According to TM, Ge_Bi (site 3 of 4) in Bi₄ScSbTe₉ in Cm (site fraction 1/12) (remark: doubtful: it includes the strain energy of another functional's geometry) has a substitution energy of 0.78 eV. According to r2SCAN, a (010) thin film of CuPt₆Co₅ (t_film ≈ 11 Å, surface ∥ parent {110}_tet) has a net magnetic moment μ of 1.07 Bohr magnetons per atom. According to PBEsol, the (11-20) surface of Ru2RhCoAl4 in R3m (4.2 Å film) has a net magnetic moment μ of 0.27 Bohr magnetons per atom. In the lab, MoTaN (P4/nmm) shows a volume of 12.34 Å³/atom (diffraction). According to r2SCAN, MoTaN in P4/nmm has an average volume per atom of 12.4 Å³ per atom. At the optPBE-vdW level, Zn substituting for Ni in Nb2PtNi in P4/mmm (1 in 8) (remark: doubtful: it includes the strain energy of another functional's geometry) shows a substitution energy of 0.26 eV. According to HSE06, As substituting for Ge in SrRu2Ge2 in I4/mmm (1 in 10) has a density of states within about 0.4 eV of the Fermi energy of 0.329 states/eV per atom. At the r2SCAN+SOC level, Pd₂WNbSi₂(010) surface in P2₁/m (7.4 Å thick layer) shows a work function φ of 4.55 eV. According to r2SCAN+rVV10, Hᵢ⁰ in NbMo₂VS₈ in Cm (supercell of 24 atoms) has a density of states within about 0.4 eV of the Fermi energy of 0.388 states/eV per atom. According to r2SCAN, Ta3Mo in Fm-3m has an a of 6.526 Å, a mass density of 15.27 g/cm3, an average nearest-neighbor distance of 2.826 Å and a minimum interatomic distance of 2.826 Å. According to PBEsol, Na_Ti in B2 RuTi in Pm3̄m (site fraction 1/16) has a density of states within about 0.4 eV of the Fermi energy of 0.325 states/eV per atom. At the SevenNet-0 (machine-learned potential) level, PdMoTiZr in F4̄3m shows a longitudinal wave velocity of the polycrystalline aggregate of 4.690 km s⁻¹, an aggregate shear-wave velocity V_S of 1.375 km s⁻¹ and a θ_D from the mean sound velocity of 180.5 K. According to PBEsol, W substituting for Nb in NbIr in P4/mmm (6.25% W) has a density of states within about 0.4 eV of the Fermi energy of 0.803 states/eV per atom.